First-principles data

Si3As3N in P63/m by mBJ -> calculated energy band gap 0.69 eV
Sc7InN8 in C2/m by r2SCAN0 -> calculated energy band gap 2.33 eV
TaSbO5 in Cmcm, No. 63 by HSE -> calculated energy band gap 2.69 eV
ilmenite-type manganese(II) titanate by r2SCAN+rVV10 -> calculated energy band gap 1.85 eV
sodium potassium niobate in R3, No. 146 by PBE0@PBE -> calculated energy band gap 4.92 eV
Janus SnSSe, at 2 GPa by PBE+D3(BJ) -> calculated energy band gap 0.52 eV; vs experiment: SnSSe (alloy, P-3m1): band gap 1.59 eV (nanostructure, diffuse reflectance)
Ga4P3As in Amm2, No. 38, uniaxially strained by +2.25% along [100] by r²SCAN -> calculated energy band gap 1.52 eV; vs experiment: GaP0.75As0.25 (alloy, F-43m): band gap 2.12 eV (300 K, indirect, single-crystal epitaxial film, optical measurement)
ScSbSe2Te, two-dimensional crystal, in-plane strain: +1%, biaxial by HSE -> calculated energy band gap 1.13 eV